DFT results

crystal & space group & case & theory & remark & result & measured \\
\hline
MnP-type PdSn & - & +1% biaxial strain in the (010) plane & PBE+SOC & - & density of states within about 0.2 eV of the Fermi level 0.243 states/eV per atom & - \\
Cd$_2$BiBr & R-3m & at 2 GPa & DFT-LDA & - & volume 26.2 Å³/atom & - \\
SnZnO$_2$ & P4mm & - & rev-vdW-DF2 & - & volume 17.3 Å³/atom & - \\
MgBi2TiS6 & R3 & - & GW (G0W0 from PBE) & - & calculated band gap 1.74 eV & - \\
sodium octafluoroprotactinate (Na$_3$PaF$_8$) & I4/mmm & +1.2% uniaxial strain along [001] & r2SCAN meta-GGA & doubtful & hole mass (harmonic mean over directions) 2.924 m_e & - \\
TiWO$_5$ & Pmn2$_1$ & - & DFT (PBEsol) & - & calculated smallest direct gap 1.487 eV & - \\
ordered In$_{0.5}$Al$_{0.5}$Sb & P3m1 & -1.2% biaxial strain in the (0001) plane & DFT (PBE) & - & lattice constant a 4.477 Å; lattice constant c 7.509 Å; density 4.908 g/cm³; mean distance to the nearest neighbour 2.731 Å; shortest distance from Al to its first shell of neighbours 2.699 Å; longest distance from Al to its first shell of neighbours 2.724 Å & - \\
silicon(IV) oxide (SiO$_2$) & P6$_2$22 & -2% biaxial strain in the (0001) plane & DFT (PBE) & doubtful & hole mass (harmonic mean over directions) 2.232 m_e & - \\
carborundum (SiC) & P3m1 & - & DFT (PBE) & - & lowest optical phonon at the zone centre (negative if imaginary) 181.7 cm⁻¹ & - \\
iron(III) phosphide (FeP) & Pnma & on the lattice of FeAs & DFT-LDA & - & largest spin moment on one atom 1.129 μB & unstrained FeP (MnP-type orthorhombic, helimagnetic, Pnma): ordered moment = 0.46 μB (for Fe, neutron diffraction) \\
ordered Ta$_{0.5}$Nb$_{0.5}$P$_2$ & Cm & +2.4% uniaxial strain along [100] & DFT (PBEsol) & - & volume 15.8 Å³/atom & - \\
Sr$_2$CaGa$_3$Si$_3$H$_3$ & R3 & - & PET-OMat-S+D3(BJ) (machine-learned potential) & - & lowest optical phonon at the zone centre (negative if imaginary) 99.35 cm⁻¹ & - \\
palladium (Pd) & Fm-3m & - & DFT (PBE) & - & bulk modulus 172 GPa & bulk modulus = 193.1 GPa (fcc, 298 K, derived from single-crystal elastic constants) \\
ordered AlTa$_{0.5}$Nb$_{0.5}$O$_4$ & Cm & +2% biaxial strain in the (010) plane & DFT (PBE) & - & calculated smallest direct gap 3.802 eV & - \\
Bi5Sb3 & R3m & - & PET-OMAD-S (machine-learned potential) & - & shear modulus (Hill average) 19.29 GPa; Young's modulus (Hill average) 49.34 GPa; elastic constant C11 72.89 GPa; elastic constant C12 25.60 GPa; elastic constant C13 25.76 GPa; elastic constant C33 44.43 GPa & - \\
MnFeCo$_6$ & P4/mmm & -1.2% biaxial strain in the (100) plane & PET-OMat-S (machine-learned potential) & - & energy relative to the unstrained cell 3.423 meV/atom; mean in-plane stress, positive in tension -4.695 GPa & - \\